compound  symmetry  case  theory  remark  calculated E_g [eV]  observed
Li2Ba2SbBi  P-6m2  (11-20) surface, 12.3 Å film  r²SCAN  -  0.84  -
MgLa₂Al  Fm-3m  -  HSE12s  -  0.00  -
Cu2Sb-type MnAlGe  P4/nmm  -  HSE  -  0.00  band gap = 0 eV (metallic, no gap)
Ag4Cd2SnGeS8  Pm  -  evGW@r²SCAN  -  1.55  -
BaCa₃Se₄  P4/mmm  -  rev-vdW-DF2  -  1.96  -
Ti₂CO(110) slab  I4₁/amd  7.5-Å-thick slab  GGA-PBEsol  -  0.00  -
IrNi₂Sb₆(11-20) slab  P-31m  6.6-Å-thick slab  HSE  -  0.00  -
NbCo₃Al₂(110) slab  P4/mmm  7.8-Å-thick slab  r²SCAN+rVV10  -  0.00  -
Sr3BeN2O  P4/mmm  -  HSE  -  2.05  -
Sr₂ZnGeN  P2₁/m  -  optB88-vdW  -  0.00  -
SrAu5Zn  -  (100) film, about 11 Å thick  HSE  -  0.00  -
ZrTa₂Nb₃(110) slab  P4/mmm  9.3-Å-thick slab  HSEsol  -  0.00  -
GeBiGaTe₄  C2/m  freestanding sheet, 2-layer stack  vdW-DF2  doubtful: the gap is so narrow that the bands may be crossed or inverted  0.05  -
CoGa2  Cmcm  (001) surface, 6.9 Å film  HISS  -  0.00  -
Ti₂VGe₂(100) slab  P4/mbm  9.8-Å-thick slab  PBEsol+DMFT  -  0.00  -
SrNiH₆(11-20) slab  R-3m  9.3-Å-thick slab  GGA-PBEsol  -  1.72  -